Simulation summary

formula  symmetry  system  theory  remark  result  experiment
alpha-Zr  P63/mmc  (10-10) surface, 11.0 Å film  PBEsol  -  electron work function 3.89 eV  Zr (P63/mmc): work function = 3.9 eV (thermionic emission)
SrNi2Ge2  I4/mmm  (100) surface, 12.4 Å film  PBEsol  -  electronic density of states near the Fermi level (within about 0.2 eV) 0.639 states/eV per atom  -
Sn2GeSi  #115  -  HSEsol  -  calculated largest energy gap near the Fermi level 0.683 eV; calculated E_LUMO − E_HOMO 0.683 eV  -
BST 50/50  #6  titanium-site vanadium (site 2 of 2), dopant: V, 25%  SCAN  -  calculated largest energy gap near the Fermi level 1.157 eV; calculated E_LUMO − E_HOMO 0.000 eV  Ba0.5Sr0.5TiO3 (alloy, Pm-3m): optical gap = 3.2 eV (film, spin-coated at 8000 rpm on Si(100), annealed 850 C, reflectance Tauc plot)
HfTi2Si3C6(010) surface  #8  14.5 Å thick film  PBEsol  -  electron affinity χ 3.75 eV  -
B1 zirconium mononitride(001) surface  -  15.9 Å thick film  optB86b-vdW  doubtful: it includes the strain energy of another functional's geometry  surface formation energy 1.80 J m⁻²  -
Sc3AlGa2N6  C2/m  -  PET-OMAD-S (machine-learned potential)  -  isotropic aggregate VS 4.707 km/s; elastic-constant Debye temperature TD 722.4 K  -
In2GaAlO6  #146  -  PBE+D3(BJ)  doubtful: it includes the strain energy of another functional's geometry  ΔHf -2.02 eV atom⁻¹  -
gallium monosulfide  #166  neutral sulfur-site vacancy, simulation box of 28 atoms  PBE+D3(BJ)  -  mean outward displacement of first-shell atoms from the defect site -0.259 Å; maximum displacement of a host atom from its unrelaxed position 0.288 Å  -
γ-TiCu  -  neutral titanium-on-copper antisite defect, 32-atom simulation cell, Ti-rich chemical potentials  PET-OMAD-S (machine-learned potential)  -  defect formation enthalpy ΔHf 0.72 eV  -
Hf3NbO8  #25  neutral hafnium-site vacancy (site 1 of 2), pure-element reservoirs, 24-atom supercell  PBE  doubtful: it includes the strain energy of another functional's geometry  defect formation enthalpy ΔHf 10.19 eV  -
HfTiSi4  Amm2  (010) surface, 5.4 Å film  PBE  -  surface formation energy 1.99 J m⁻²  -
hexagonal-diamond germanium(0001) surface  -  10.0 Å thick hydrogen-passivated film  RPBE  -  ionization energy 3.88 eV  -
NaAg2In3S6  #12  -  PET-OMat-S (machine-learned potential)  -  mean atomic volume 21.0 Å^3/atom  -
Na2Bi2SeS3  #44  -  PBE+D3  doubtful: it includes the strain energy of another functional's geometry  mixing energy relative to NaBiS2 and NaBiSe2 in the I41/amd structure 8.744 meV/atom  -
LiRh  #187  neutral lithium-site vacancy, simulation box of 36 atoms  LDA  doubtful  electronic density of states near the Fermi level (within about 0.4 eV) 0.718 states/eV per atom  -
MnPtSb(110) surface  #216  6.6 Å thick film  r2SCAN  doubtful: it includes the strain energy of another functional's geometry  surface formation energy 1.13 J m⁻²  -
antifluorite dimagnesium silicide(110) surface  -  9.0 Å thick film  PET-OMAD-S (machine-learned potential)  -  surface formation energy 0.87 J m⁻²  -
MgCdTe2(11-20) surface  #156  9.2 Å thick film  HSE06@PBE  -  electron affinity χ 3.34 eV  -
B1 germanium carbide(001) surface  -  15.2 Å thick film  PBEsol  -  surface formation energy 0.92 J m⁻²  -
rocksalt hafnium monocarbide  #225  -  r2SCAN  -  bulk elastic modulus 246 GPa  bulk modulus = 242 GPa (room-temperature experiment of Brown et al. 1966)
TiNiSi2(100) surface  #59  3.8 Å thick film  PBEsol  -  average nearest-neighbour interatomic distance 2.329 Å; z_max − z_min of the slab's atomic positions 2.332 Å; separation of the closest pair of atoms 2.245 Å  -
YSc2AlN4  #10  -  HSE03  -  calculated band gap 1.15 eV  -
CuPt-ordered InGaP2(11-20) surface  #160  8.0 Å thick film  PBE+D3(BJ)  -  electron affinity χ 3.88 eV  -